Simulation summary

fluorite-type LaH2 (space group Fm-3m) / DFT-LDA / atomic volume 14 Å³ per atom [measured: volume = 15.09 Å³/atom (diffraction)]
MnFeCo3Ni3 (space group Pmm2), on the lattice of MnFePd3Ni3 / LAK / net magnetic moment μ 1.9 μB/atom
BaCaO₆Ti₂ (space group No. 123), ε_biax = +4.5% in the (001) plane / rigid-ion Morse (force field) / atomic volume 13 Å³ per atom
calcite-type ferric borate (space group No. 167) / r2SCAN meta-GGA (remark: not the ground state) / calculated VBM–CBM gap 0.8 eV
Ca₃O₇Sn₂ (space group No. 63) / MACE-MPA-0 (machine-learned potential) / heat of formation -2.5 eV atom⁻¹
fluorite-type PtSn2 (space group Fm-3m) / DFT (PBEsol) / bulk modulus B 108 GPa
BaSiN2 (space group R3m), on the lattice of PbSiN2 / PBE+D3(BJ) (remark: doubtful) / static dielectric constant ε0 36
Al₂CoPt (space group No. 123), ε_biax = +2% in the (001) plane / optB86b-vdW / electronic DOS in a window of about ±0.2 eV centered on the Fermi energy 0.392 states/eV per atom / ⟨vF⟩ 5.769 10⁵ m/s / spin polarization P close to the Fermi level 20.76 % / largest atomic spin magnetic moment 0.731 μ_B